Calculated properties

Task: estimate the HSE06 result for MoO₃-II.
Answer: calculated E_g (direct) 4.26 eV
When MoO3 (orthorhombic alpha-MoO3, Pnma) is measured, the smallest direct gap is 3.2 eV (nanostructure, diffuse reflectance spectroscopy).

Task: estimate the HSE06 result for forsterite (Mg₂SiO₄).
Answer: calculated E_g (direct) 6.73 eV
Experimentally, it has a band gap of 8.7 eV (forsterite, 300 K, normal-incidence specular reflectance).

Task: estimate the HSE06 result for KSnSb (space group #186).
Answer: calculated E_g (direct) 0.79 eV, crystal density 4.20 g cm⁻³ and ΔE vs. competing phases -37 meV per atom

Q: What does HSE06 give for ordered Mg₀.₄Cd₀.₆Se (space group #119)?
A: The calculated E_g (direct) is 2.25 eV.

Task: estimate the HSE06 result for ZrCuSiAs-type LaZnAsO (space group P4/nmm).
Answer: calculated E_g (direct) 1.32 eV and calculated E_g^SOC 1.20 eV
As measured, it has a band gap of 1.5 eV (tetragonal ZrCuSiAs-type, quoted from earlier work).

Task: estimate the HSE06 result for galena (PbS) (space group #225).
Answer: calculated E_g (direct) 0.86 eV
In the lab, it shows a smallest direct gap of 0.41 eV (rocksalt, 300 K).

Q: What does HSE06 give for La₃SiN₄F (space group #62)?
A: The calculated E_g (direct) is 3.14 eV.

Q: What does HSE06 give for tetragonal BaTiO3 (space group P4mm)?
A: The calculated E_g (direct) is 3.77 eV and the calculated E_g^SOC is 3.31 eV.
In the lab, it shows a smallest direct gap of 3.05 eV (tetragonal, single crystal, 298 K, from k^2 extrapolation, optical absorption edge) and a band gap of 3.2 eV.

Task: estimate the HSE06 result for zinc-blende CaTe.
Answer: calculated E_g (direct) 3.89 eV, calculated E_g^SOC 3.64 eV, crystal density 3.12 g cm⁻³ and ΔE vs. competing phases 259 meV per atom
As measured, CaTe (B1, Fm-3m) has a density of 4.33 g/cm³. As measured, CaTe (Fm-3m) has an optical gap of 4.1 eV.

Q: What does r2SCAN give for Cu8GeS6 (space group Pna21)?
A: The calculated E_g (direct) is 1.17 eV.

Task: estimate the HSE06 result for YWN3 (space group C2/c).
Answer: calculated E_g (direct) 3.54 eV and calculated E_g^SOC 3.36 eV

Task: estimate the HSE06 result for lapieite (CuNiSbS₃).
Answer: calculated E_g (direct) 1.35 eV

Q: What does HSE06 give for Cd₃BeS₄ (space group #31)?
A: The calculated E_g (direct) is 2.75 eV, the calculated E_g^SOC is 2.74 eV, the crystal density is 4.46 g cm⁻³ and the ΔE vs. competing phases is 29 meV per atom.

Task: estimate the HSE06 result for Cd3ZnO4 (space group Pmn21).
Answer: calculated E_g (direct) 1.31 eV, crystal density 6.42 g cm⁻³ and ΔE vs. competing phases 18 meV per atom
Experimentally, Cd3ZnO4 (alloy, Fm-3m) has an optical gap of 2.8 eV.

Task: estimate the HSE06 result for DySnO₃Cl (space group #12) (remark: 4f levels left out).
Answer: calculated E_g (direct) 5.02 eV

Q: What does HSE06 give for ZnAlAsSe (space group #160)?
A: The calculated E_g (direct) is 2.36 eV, the crystal density is 4.44 g cm⁻³ and the ΔE vs. competing phases is 4 meV per atom.

Q: What does HSE06 give for ordered Mg₀.₂₅Zn₀.₇₅S (space group #156)?
A: The calculated E_g (direct) is 3.55 eV.
In experiments on Mg0.25Zn0.75S (alloy, P63mc), the band gap is 3.95 eV (film, 300 K, optical transmission).

Q: What does HSE06 give for Cu₂CdO₄ (space group #88)?
A: The calculated E_g (direct) is 1.76 eV.

Task: estimate the HSE06 result for YCuW₂O₈ (space group #13).
Answer: calculated E_g (direct) 2.30 eV

Task: estimate the HSE06 result for Ga₂GeSe (space group #122).
Answer: calculated E_g (direct) 1.28 eV

Task: estimate the r2SCANh result for SrGa₂S₄ (space group #70).
Answer: calculated E_g (direct) 3.95 eV, calculated E_g^SOC 3.92 eV, crystal density 3.57 g cm⁻³ and ΔE vs. competing phases -53 meV per atom
Experiment gives SrGa2S4 (Fddd) a band gap of 4.4 eV (orthorhombic).

Q: What does HSE06 give for KMgBO₃ (space group #198)?
A: The calculated E_g (direct) is 6.37 eV.

Q: What does HSE06+D3 give for RhPBr₂ (space group #156)?
A: The calculated E_g (direct) is 2.80 eV, the crystal density is 5.77 g cm⁻³ and the ΔE vs. competing phases is 6 meV per atom.

Task: estimate the HSE06 result for ordered PtSe₀.₂₅S₀.₇₅ (space group #115).
Answer: calculated E_g (direct) 1.56 eV

Q: What does HSE06 give for ordered Sr₀.₇₅Ca₀.₂₅O (space group #221)?
A: The calculated E_g (direct) is 4.86 eV and the calculated E_g^SOC is 4.83 eV.

Q: What does r2SCAN+rVV10 give for Au2(SeO3)2(SeO4) (space group Cmc21)?
A: The calculated E_g (direct) is 1.52 eV.

Task: estimate the r2SCANh result for SrCaGe (space group #62).
Answer: calculated E_g (direct) 1.11 eV, crystal density 3.63 g cm⁻³ and ΔE vs. competing phases -33 meV per atom

Q: What does HSE06 give for DyTaO4 (space group P2/c) (remark: 4f levels left out)?
A: The calculated E_g (direct) is 6.15 eV.

Task: estimate the r2SCANh result for Sr₆CdHf(BO₃)₆ (space group #148).
Answer: calculated E_g (direct) 5.90 eV, crystal density 4.85 g cm⁻³ and ΔE vs. competing phases -1 meV per atom

Task: estimate the HSE06 result for AgGa₂AsTe₂ (space group #119).
Answer: calculated E_g (direct) 0.73 eV

Q: What does HSE06 give for Ga₂Ge₂O₇ (space group #14)?
A: The calculated E_g (direct) is 4.55 eV.

Q: What does HSE06 give for Cd₃Zr₂O₇ (space group #36)?
A: The calculated E_g (direct) is 3.56 eV, the crystal density is 6.70 g cm⁻³ and the ΔE vs. competing phases is 31 meV per atom.